orthorhombic palladium monosilicide (-1.2% strain applied along the [001] axis) was studied in r²SCAN (remark: without LO-TO splitting), where its top zone-centre optical mode equals 381 1/cm.

hexagonal YAlGa (P-6m2) was studied in r²SCAN, where its enthalpy of formation equals -0.7 eV atom⁻¹.

Within HSE06, tetragonal CdHgS2 (P-4m2) (at 8 GPa) is found to have a (V − V0)/V0 of -10.02 %.

Within MACE-MPA-0 (machine-learned potential), hexagonal Cs2Ag2SeTe (P-6m2) (lattice parameters set to Rb2Ag2SeTe values) (remark: without LO-TO splitting) is found to have a top zone-centre optical mode of 159 1/cm.

tetragonal Ag2CdGeS4 (I-42m) (+2% strain applied along the [100] axis) was studied in r²SCAN, where its theoretical minimum direct energy gap equals 0.896 eV. As measured, unstrained Ag2CdGeS4 (Pna21) has a band gap of 2.32 eV (UV/vis/NIR diffuse reflectance).

tetragonal Sc4IrAu (P4/mmm) was studied in PET-OMat-S (machine-learned potential), where its lowest q = 0 optical phonon frequency ν_opt (minus sign if imaginary) equals 53.24 1/cm.

Within WC, orthorhombic MgB2C2 (Pnnm) (at 20 GPa) is found to have an average volume per atom of 8 Å³ per atom.

Within PBEsol, tetragonal Ba4GeAs (P4/mmm) is found to have a near-Fermi-level density of states (DOS, window half-width ≈ 0.4 eV) of 0.639 states/eV per atom and a highest Γ-point phonon frequency of the simulation cell of 130.2 1/cm.

Within PBEsol, hexagonal W3N (P6322) is found to have a near-Fermi-level density of states (DOS, window half-width ≈ 0.2 eV) of 0.527 states/eV per atom.

Within r²SCAN, orthorhombic Zn3SeTe2 (Imm2) is found to have an electron effective mass m* of 0.12 m_0.

RbSnH (P21/m) (on the lattice of KSnH) was studied in HSE12, where its theoretical band gap equals 1.2 eV.

monoclinic Pb2PtSeS2 (C2/c) was studied in PBEsol, where its enthalpy of formation equals -0.3 eV atom⁻¹.

trigonal VMoN (P31m) was studied in PBEsol, where its ρ(300 K) equals 49 μΩ-cm.

Within DD-r²SCANH, trigonal CdTiTeO6 (P312) is found to have a theoretical minimum direct energy gap of 5.070 eV.

triclinic Rb2Na2ZrS3Se (P1) was studied in r²SCAN, where its ⟨ε∞⟩ equals 2.955 and its zero-frequency electronic refractive index (directional average) equals 1.719.

AuS2 (Pa-3) was studied in LDA, where its theoretical band gap equals 0.0 eV.

orthorhombic SrLuCuS3 (Cmcm) was studied in PET-OMAD-S (machine-learned potential), where its average volume per atom equals 20 Å³ per atom. Experiment gives SrLuCuS3 (Cmcm) a volume of 21.15 Å³/atom (298 K, diffraction).

Within DD-RSH-CAM, ramsdellite titanium dioxide (Pnma) (under biaxial strain of +1.2% in the (100) plane) is found to have a theoretical minimum direct energy gap of 5.345 eV. In the lab, unstrained TiO2 (anatase, I41/amd) shows a smallest direct gap of 3.98 eV (experiment quoted from earlier work).

Within HSE06, orthorhombic HfPtSi (Pnma) is found to have a theoretical band gap of 0.0 eV.

Within WC, Na2YBiO4 (P2/m) is found to have a theoretical minimum direct energy gap of 2.344 eV.

NiIr3 (Pm-3m) was studied in HSE12s, where its theoretical band gap equals 0.0 eV.

alpha-ZnP2 (P43212) (-2.25% uniaxial strain along [001]) was studied in EV93, where its theoretical band gap equals 1.6 eV. In the lab, unstrained ZnP2 (P41212) shows a band gap of 2.21 eV (optical spectra).

Within rVV10, monoclinic LiHgCl3 (C2/m) (remark: without LO-TO splitting) is found to have a top zone-centre optical mode of 307 1/cm.

orthorhombic Cd5Hg2S6Se (Imm2) (+2% strain applied along the [100] axis) was studied in PET-OMat-S (machine-learned potential), where its E(ε) − E(0) equals 1.568 meV atom⁻¹ and its uniaxial stress (tension positive) equals 0.935 GPa.

Within r²SCAN, P4Te3 (R-3m) (remark: doubtful: it relaxed to a cell whose proportions differ from the given one's by over 8%) is found to have a theoretical band gap of 0.0 eV.

Within r²SCAN, CsCl-type CsBr (Pm-3m) is found to have a Voigt–Reuss–Hill shear modulus of 9.39 GPa, a Young's modulus (Voigt–Reuss–Hill average) of 23.46 GPa, an elastic tensor component C11 of 30.64 GPa, an elastic tensor component C12 of 8.04 GPa and an elastic tensor component C44 of 8.30 GPa. As measured, it has a shear modulus of 8.85 GPa (CsCl structure, polycrystal, 298 K, Voigt-Reuss-Hill average of single-crystal constants, from single-crystal elastic constants), a Young's modulus of 22 GPa, a C11 of 31 GPa (cesium chloride, single crystal), a C12 of 7.8 GPa (single crystal, 298 K, adiabatic) and a C44 of 7.6 GPa (300 K).

trigonal ZrHfS3Te (P3m1) (under biaxial strain of +0.5% in the (0001) plane) was studied in r²SCAN+rVV10, where its average volume per atom equals 25 Å³ per atom.

Within vdW-DF-cx, monoclinic Ag2Au2Sn (Cm) (remark: doubtful: it includes the strain energy of another functional's geometry) is found to have a mixing energy relative to Ag4Sn and Au4Sn in the I4/m structure of -34.77 meV atom⁻¹.

Within PBEsol, tetragonal MgVSi (P4/nmm) (at 4 GPa) is found to have a near-Fermi-level density of states (DOS, window half-width ≈ 0.2 eV) of 0.504 states/eV per atom.

Within r²SCAN, hexagonal In2N (P63mc) (lattice parameters set to Sc2N values) is found to have a near-Fermi-level density of states (DOS, window half-width ≈ 0.2 eV) of 0.211 states/eV per atom.

Within PET-OMat-S (machine-learned potential), tetragonal CaPdAuP2 (I-4m2) is found to have a Voigt–Reuss–Hill shear modulus of 26.19 GPa, a Young's modulus (Voigt–Reuss–Hill average) of 72.04 GPa, an elastic tensor component C11 of 146.2 GPa, an elastic tensor component C12 of 57.29 GPa, an elastic tensor component C13 of 77.71 GPa and an elastic tensor component C33 of 153.9 GPa.

Within PBEsol, ScRhPtPd (Pmmm) is found to have an enthalpy of formation of -0.8 eV atom⁻¹.